First-principles data

- BiCaK (#129): HSE06 calculated smallest direct gap 1.53 eV, theoretical density 3.88 g/cc
- Hg2SiTe4 (#82): r²SCAN+rVV10 calculated bandgap energy 0.89 eV
- Co2SrBaO5 (#127), transition: Néel: r²SCAN+U fit to orders, Monte Carlo antiferromagnetic ordering temperature T_N by total-energy mapping 513 K
- Bi2NBr2F (#6): HSE06 calculated bandgap energy 2.44 eV
- Sc2CH2 (P-3m1): r²SCAN+rVV10 magnetic moment 0.00 μ_B/atom
- TiHfPb2O6 (#25): HSE06 cell volume per atom 13.6 Å^3/atom
- MnBaF4 (#36): r²SCAN+U+rVV10 largest atomic magnetic moment 4.19 μB, saturation magnetisation μ_0M_s 0.00 T, energetic preference for ferromagnetism over the lowest-lying alternative ordering -16 meV per magnetic atom [measured: ordered moment = 4.8 μB (for Mn, neutron diffraction)]
- NbSeS (P-6m2): optB86b-vdW calculated bandgap energy 0.00 eV
- Sc3Zr2Ga3 (P63/mcm): r2SCAN E_form -0.56 eV per atom
- TcCl2F2 (#121): HSE06 calculated smallest direct gap 2.86 eV
- BaPt (Fm-3m): HSEsol magnetic moment 0.00 μ_B/atom
- Na3FeO4 (C2/m): r²SCAN+U E_form -1.47 eV per atom
- VNbCrO6 (#7): HSE06 magnetic moment 0.44 μ_B/atom
- RbOH·3H2O (#1): r²SCAN+rVV10 cell volume per atom 9.0 Å^3/atom
- Co2Fe3Y (#65): r2SCAN theoretical density 7.19 g/cc, signed distance to the hull of all other phases (positive above) 54 meV/atom, cohesive energy 4.70 eV per atom, electronic density of states at the Fermi level N(EF) 0.55 per eV per atom
- AlYbO3 perovskite: r2SCAN E_form -3.40 eV per atom